Calculated properties

tetragonal NaBiF2Br2 [P4mm] | PBE0 | calculated electronic band gap: 3.2 eV
MoW<sub>2</sub>Se<sub>6</sub>, 2D slab | DFT-PBEsol | average in-plane Young's modulus of the sheet: 121.0 N/m
monoclinic ordered WS<sub>0.75</sub>Se<sub>1.25</sub> [No. 8], (100) in-plane biaxial strain of +0.75% | HSE06@PBE | calculated minimum direct energy gap: 1.758 eV
Ba5Mn5O14 [P-3m1] | PBE+U | maximum atom-resolved spin moment: 3.560 μ_B
rhombohedral LiBiO<sub>3</sub> [No. 155] | SevenNet-l3i5 (machine-learned potential) | V/N: 12 Å³/atom
monoclinic NbCl<sub>4</sub> [No. 12], under 0.5 GPa | PBE+D3(BJ) | a: 11.58 angstrom | lattice parameter b: 6.776 angstrom | unit cell dimension c: 8.108 angstrom | calculated density: 3.292 g/cm³ | average distance from each atom to its closest neighbor: 2.374 angstrom | min. Cl–1NN distance: 2.306 angstrom; vs measured: NbCl4 (C2/m): b = 6.823 Å (X-ray diffraction, on the paper's own axes); NbCl4 (monoclinic, C2/m) at ambient pressure: density 3.2 g/cm³ (298 K)
CrFeP2O8 [P21/m] | PBE+U | net magnetic moment μ: 0.2 μB per atom
ZrNb3Si4 [Pmm2] | DFT-PBEsol | formation energy: -0.5 eV/atom
alpha-quartz SiO<sub>2</sub> | DFT-PBEsol (remark: without LO-TO splitting) | top zone-centre optical mode: 1139 cm⁻¹; vs measured: highest zone-centre phonon 1157 cm⁻¹ (1.5 K, infrared reflectivity fit)
tetragonal ordered BaZr<sub>0.5</sub>Ti<sub>0.5</sub>O<sub>3</sub> [No. 123], +3% [001] uniaxial strain | DFT (LDA) (remark: doubtful) | harmonic mean of the directional hole effective masses: 1.343 m0
tetragonal Ti<sub>4</sub>CoNiCu<sub>2</sub> [No. 99], ε<sub>biax</sub> = +3.6% in the (110) plane, all other strains zero | DFT-r2SCAN | net magnetic moment μ: 0.2 μB per atom
trigonal ZrSnS<sub>4</sub> [No. 156] | PET-OMat-S+D3(BJ) (machine-learned potential) | V/N: 22 Å³/atom
Ga [Cmce], at 2 GPa | DFT-PBE | a: 4.518 angstrom | lattice parameter b: 7.657 angstrom | unit cell dimension c: 4.520 angstrom | calculated density: 5.923 g/cm³ | average distance from each atom to its closest neighbor: 2.501 angstrom | min. Ga–1NN distance: 2.501 angstrom; vs measured: Ga (A11, Cmce): a = 4.52 Å (293 K, on the paper's own axes); Ga (orthorhombic, Cmce) at ambient pressure: density 5.9 g/cm³ (293 K)
hexagonal LuLaIr<sub>6</sub>B<sub>4</sub> [No. 191] | DFT-PBE | density of electronic states g(E) within roughly 0.4 eV on either side of the Fermi level: 0.359 states/eV per atom
rutile GeO<sub>2</sub>, under 4 GPa | rigid-ion Morse (force field) | V/N: 9 Å³/atom; vs measured: GeO2 (P42/mnm) at ambient pressure: volume 9.21 Å³/atom (diffraction)
monoclinic GeSi<sub>2</sub> [No. 12], (001) in-plane biaxial strain of +1.5% | DFT-PBEsol | distance from germanium to the furthest atom in its first coordination sphere: 2.485 angstrom | ε<sub>⊥</sub> (normal to the (001) plane): -0.946 %